formula & space group & system & functional & remark & result & measured \\
\hline
Zr₂Ga & I4/mcm & - & SCAN & - & unit-cell edge length a 6.690 Å; cell parameter along the c axis 5.421 Å & a = 6.712, c = 5.443 Å (CuAl2 type) \\
C12A7 (Ca₁₂Al₁₄O₃₃) & I-4 & - & r²SCAN0 & the highest of several in any direction & Γ-point LO phonon wavenumber 959 cm^-1 & - \\
tetragonal thallium monoselenide & - & on the r2SCAN+rVV10 structure & HSE06 & - & calculated Eg^dir 1.07 eV & smallest direct gap = 0.99 eV (in the basal plane, polarised optical measurement) \\
Ba₅(BO₃)₃F & Pnma & - & r²SCAN+rVV10 & - & E_form -3.19 eV atom⁻¹ & - \\
CeCu2Si2 & I4/mmm & - & HSE06+D3 & in its own antiferromagnetic order & net magnetization 0.00 μ_B/atom & - \\
chromium tetraphosphide (CrP₄) & C2/c & - & PBE+U & - & unit-cell edge length a 5.229 Å; cell parameter along the b axis 11.016 Å; cell parameter along the c axis 6.120 Å; crystallographic angle β 112.27 deg & a = 5.191, b = 10.76, c = 5.771 Å (on the paper's own axes) \\
BST50 (BaSrTi₂O₆) & Fm-3m & - & PBE0 & - & E_form -3.27 eV atom⁻¹ & - \\
Tl2Cu2SnS4 & Ibam & - & HSE06+D3 & - & calculated VBM–CBM gap 1.09 eV & band gap = 1.4 eV (powder) \\
Ag₂GeS₃ & Cmc2₁ & - & r²SCAN & - & unit-cell edge length a 11.812 Å; cell parameter along the b axis 7.049 Å; cell parameter along the c axis 6.455 Å & a = 11.791, b = 7.079, c = 6.344 Å (diffraction, on the paper's own axes) \\
cubic gallium phosphide & - & - & r²SCANh & - & calculated Eg^dir 2.92 eV & smallest direct gap = 2.78 eV (298 K, at zone centre) \\
Na₃VB₆O₁₃ & P2₁2₁2₁ & - & vdW-DF-cx & - & unit-cell edge length a 7.697 Å; cell parameter along the b axis 10.222 Å; cell parameter along the c axis 12.507 Å & a = 7.736, b = 10.188, c = 12.57 Å (273 K, diffraction, on the paper's own axes) \\
Cs2ZnGe3S8 & P21/c & - & HSE06+D3 & it relaxed far from the starting structure & V/N 26.2 A^3/atom & volume = 27.55 Å³/atom (293 K, diffraction) \\
magnesium tetraboride (MgB₄) & Pnma & - & r²SCAN+rVV10 & - & V/N 8.9 A^3/atom & volume = 9.04 Å³/atom (diffraction) \\
half-Heusler HfCoSb & - & - & BEEF-vdW & - & G (polycrystalline average) 80.6 GPa; effective isotropic Young modulus Y 202 GPa; Poisson coefficient ν in the isotropic approximation 0.255; C11 266 GPa; C12 73.4 GPa; C13 73.4 GPa & Young's modulus = 192 GPa (sound velocities) \\
2H-molybdenum diselenide & P6₃/mmc & - & r²SCAN0 & of the electrons alone, at long wavelengths & refraction index 3.36; birefringence 1.55 & refractive index = 4.22, size of the birefringence = 1.44 (layered, uniaxial, at 1550 nm, optically negative, spectroscopic ellipsometry) \\
cubic strontium fluoride & - & on the r2SCAN structure & G0W0 from r²SCAN, plus r²SCAN's shift by spin-orbit coupling & - & calculated Eg^dir 11.17 eV & - \\
hemimorphite (Zn₄Si₂O₇(OH)₂·H₂O) & - & - & r²SCAN+D3 & - & calculated Eg^dir 4.06 eV & - \\
orthorhombic platinum silicide & Pnma & - & PET-OMATPES (a learned potential that was trained on r²SCAN), at its own relaxed structure and not DFT's & - & V/N 15.1 A^3/atom & volume = 14.95 Å³/atom (diffraction) \\
antifluorite sodium sulfide & - & - & r²SCAN+rVV10 & - & C33 58.9 GPa; C44 19.7 GPa; C66 19.7 GPa & C44 = 21.3 GPa (antifluorite) \\
PrAlO3 & R-3c & - & r²SCAN & - & E_form -3.58 eV atom⁻¹ & - \\
rock-salt europium selenide & Fm-3m & - & PBE & - & V/N 28.3 A^3/atom & volume = 29.66 Å³/atom (diffraction) \\
CsPbI₂Br & Pnma & - & PBE+D3 & - & unit-cell edge length a 8.971 Å; cell parameter along the b axis 11.632 Å; cell parameter along the c axis 8.597 Å & - \\
paraelectric antimony sulfoiodide & Pnma & - & revPBE+D3 & - & bulk modulus B 27 GPa & - \\
Ba2V4Te3O18 & C2/c & - & B3LYP & it relaxed far from the starting structure & V/N 16.8 A^3/atom & volume = 15.09 Å³/atom (293 K, diffraction) \\
AgBiP2Se6 & R-3 & on the r2SCAN+rVV10 structure & r²SCAN+rVV10 with independent particles and HSE06's gap, where absorption reaches 1 per μm & - & calculated optical bandgap (Eg^opt) 2.23 eV & band gap = 1.4 eV (powder, 295 K, diffuse reflectance) \\
RbH2PO4 & I-42d & - & vdW-DF2 & - & V/N 13.6 A^3/atom & RbH2PO4 (Fdd2): volume = 13.04 Å³/atom (diffraction) \\
NaBa₄Sb₃O₁₂ & Im-3m & - & r²SCAN0 & - & V/N 14.0 A^3/atom & volume = 14.18 Å³/atom (298 K, diffraction) \\
alpha-Mg3Bi2 & P-3m1 & - & optB88-vdW & - & unit-cell edge length a 4.685 Å; cell parameter along the c axis 7.452 Å & a = 4.675, c = 7.39 Å (hexagonal) \\
Na₂Ga₂GeS₆ & Fdd2 & - & PBE0 & - & E_form -0.94 eV atom⁻¹ & - \\
neodymium ditelluride (NdTe₂) & P4/nmm & - & PBE & - & unit-cell edge length a 4.503 Å; cell parameter along the c axis 9.201 Å & a = 4.413, c = 9.026 Å (diffraction) \\
defect chalcopyrite zinc gallium selenide & - & - & vdW-DF-cx & - & calculated VBM–CBM gap 1.40 eV & band gap = 2.2 eV (defect chalcopyrite, 298 K, approximate) \\
monoclinic TlGaSe2 & C2/c & - & r²SCAN+rVV10 & - & unit-cell edge length a 10.753 Å; cell parameter along the b axis 10.746 Å; cell parameter along the c axis 15.628 Å; crystallographic angle β 100.84 deg & a = 10.772, b = 10.771, c = 15.636 Å (monoclinic layered, literature crystal structure, on the paper's own axes) \\